Computed values

Ge2Pb in I4_1/amd | GGA-PBEsol | volume 29 Å³ per atom
AuBaGe2 in R-3m | AM05 | volume 24 Å³ per atom
TaAu3Zn2 in P4/mmm | r2SCAN+SOC | volume 16 Å³ per atom
face-centered cubic Al | DFT-LDA | volume 16 Å³ per atom [measured: volume 16.60 Å³/atom (diffraction)]